Simulation summary

At the SCAN level, Mg7Li (P-6m2, #187) (-1.5% biaxial strain in the (0001) plane, other dimensions held) shows a N(E) within ~0.2 eV of EF of 0.352 states/eV per atom.

According to DFT-PBE, ordered W0.5Mo0.5 (Cmmm, #65) (-0.8% uniaxial strain along [001]) has a distance from molybdenum to the furthest atom in its first coordination sphere of 2.756 Å and a mean strain normal to the load axis of 0.249 %.

According to GW (G0W0 from PBEsol), ScBiAl2O6 (R3) has a calculated VBM–CBM gap of 3.90 eV.

At the hybrid DFT (HSE06) level, ordered PbZr0.5Ti0.5O3 (P4/mmm, #123) shows a calculated VBM–CBM gap of 3.32 eV.

According to PBE+D3, ordered Sn0.5Ge0.25Si0.25 (Cm, #8) has a volume of 23.0 A^3/atom.

According to DFT (r2SCAN), ordered SrZr0.5Ti0.5O3 (I4/m, #87) (+1% uniaxial strain along [001], other dimensions held) has an ε(0) of 83.9.

At the SevenNet-l3i5 (machine-learned potential) level, Ru11Ni (Pmm2) shows a min. optical phonon freq. at Γ (imag. as negative) of 59.61 cm⁻¹.

According to DFT-PBE, BaSrZr2O6 (Imm2) (+2.4% uniaxial strain along [001], other dimensions held) has a calculated smallest direct gap of 3.432 eV.

At the DFT-PBEsol level, ordered In0.5Ga0.5AlO3 (Cm, #8) shows a calculated VBM–CBM gap of 2.80 eV.

According to PET-OMat-S (machine-learned potential), La3FeAl2O9 (P4/mmm, #123) has a Voigt–Reuss–Hill shear modulus of 114.6 GPa, a VRH-averaged elastic modulus E of 276.6 GPa, an elastic tensor component C11 of 287.1 GPa, an elastic tensor component C12 of 93.52 GPa, an elastic tensor component C13 of 89.08 GPa and an elastic tensor component C33 of 296.0 GPa.

According to r2SCAN+rVV10, PdN6H12O4 (C2/m, #12) has a calculated smallest direct gap of 0.257 eV.

According to DFT-PBEsol, Cd4HgTe5 (Imm2) (+1.5% uniaxial strain along [100], other dimensions held) has a calculated VBM–CBM gap of 0.26 eV. In experiments on unstrained Cd4HgTe5 (alloy, F-43m), the band gap is 1.05 eV (300 K, optical transmission).

According to PW91, ordered Cu3Sn0.5Si0.25Ge0.25 (Fmm2, #42) (-3% biaxial strain in the (010) plane, other dimensions held) has a N(E) within ~0.4 eV of EF of 0.244 states/eV per atom.

According to MACE-MPA-0 (machine-learned potential), Ba2NbSnO6 (Fm-3m, #225) (at 6 GPa) has a volume of 14.1 A^3/atom.

At the DFT-PBE level, Ni (Fd-3m) shows an elastic tensor component C44 of 87.94 GPa, a largest single-site spin moment (m_max) of 0.597 μ_B, a Poisson's ratio (Hill) of 0.303, a longitudinal wave speed cL in a polycrystal of 5.673 km/s, a transverse elastic wave velocity in the polycrystal of 3.018 km/s and a Debye temperature from elastic constants of 445.1 K. Measurements on Ni (Fm-3m) find a Poisson's ratio of 0.31 (polycrystal, 295 K), a longitudinal speed of sound of 5630 m/s (from measured elastic properties) and a transverse speed of sound of 3 km/s (isotropic). Measurements on Ni (fcc, Fm-3m) find an ordered moment of 0.6 μB (for Ni, 0 K, neutron diffraction) and a Debye temperature of 375 K (mean value).

At the DFT (r2SCAN) level, Sc2YBAs4 (Pmmm, #47) (at 5 GPa) shows a volume of 19.0 A^3/atom.

At the DFT (r2SCAN) level, In2AlN3 (Immm) shows a hole conductivity effective mass (directional harmonic mean) of 0.541 m_0, a Voigt–Reuss–Hill shear modulus of 124.8 GPa, a VRH-averaged elastic modulus E of 311.6 GPa, a Poisson's ratio (Hill) of 0.249 and a longitudinal wave speed cL in a polycrystal of 7.126 km/s.

According to LDA (VWN), BN (P63/mmc, #194) (started as NiAs type) has a calculated VBM–CBM gap of 1.58 eV. As measured, BN (hexagonal, P63/mmc) has a band gap of 6.4 eV (approximate).

According to GFN1-xTB (tight binding), ZrMoSe4 (P-6m2) (remark: doubtful: it relaxed to a cell whose proportions differ from the given one's by over 8%) has a min. optical phonon freq. at Γ (imag. as negative) of 11.02 cm⁻¹.

At the DFT-PBEsol level, TiSn3Te8 (R-3m, #166) shows a N(E) within ~0.4 eV of EF of 0.645 states/eV per atom.

At the DFT-PBEsol level, MoSi2-type OsAl2 (-1.6% biaxial strain in the (001) plane) (remark: without LO-TO splitting) shows a maximum zone-center phonon frequency (no LO-TO splitting) of 468 cm⁻¹.

According to DFT-PBEsol, Cu3Ge (P-6m2, #187) has a volume of 12.8 A^3/atom.

According to DFT-PBE, a sheet of Mo2SSe3 (+2% uniaxial strain along a shortest lattice vector) (remark: doubtful) has a VBM depth below vacuum of 5.33 eV.

According to PET-MAD-S 1.6 (machine-learned potential), gray tin (Sn) (at 2 GPa) has a volume of 34.0 A^3/atom. In the lab, Sn (Fd-3m) at ambient pressure shows a volume of 34.19 Å³/atom (diffraction).

At the DFT-PBE level, ilmenite-type MnSnO3 (-3% biaxial strain in the (0001) plane) shows a volume of 12.0 A^3/atom. In experiments on unstrained MnSnO3 (R-3), the volume is 12.02 Å³/atom (diffraction).

According to PET-MAD-S 1.6 (machine-learned potential), CsY2CAs (P4mm) (+1% biaxial strain in the (001) plane, other dimensions held) has an E_strain of 2.303 meV/atom and an average in-plane stress (σxx + σyy)/2 (tensile > 0) of 1.038 GPa.

At the PET-OMAD-S (machine-learned potential) level, ordered Sn0.25Si0.25Ge0.5 (R3m, #160) shows a volume of 24.7 A^3/atom.

According to DFT-PBE, Ru5Co4Ni (P4/mmm, #123) (on the lattice of Fe5Co4Ni) has a magnetization M of 0.57 μB/atom.

At the DFT-PBE level, NbSSe (P-6m2, #187) (P-6m2 order with 5% unlike pairs) (remark: doubtful: it includes the strain energy of another functional's geometry) shows a relative energy taking the P-6m2 atomic ordering with 30% unlike-species pairs as zero of -3.239 meV/atom.

According to PET-OMat-S (machine-learned potential), HfMoN2 (P-3m1) (-1.6% biaxial strain in the (10-10) plane) has an E_strain of 10.10 meV/atom and an average in-plane stress (σxx + σyy)/2 (tensile > 0) of -9.258 GPa.

According to DFT-PBEsol, GeSi2N4 (P21/m) (+1% biaxial strain in the (001) plane) has a hole conductivity effective mass (directional harmonic mean) of 1.089 m_0.

According to DFT-PBE, a 2D form of ordered W0.5Mo0.5Se2 (+1.2% biaxial strain in its plane) has a calculated VBM–CBM gap of 1.48 eV.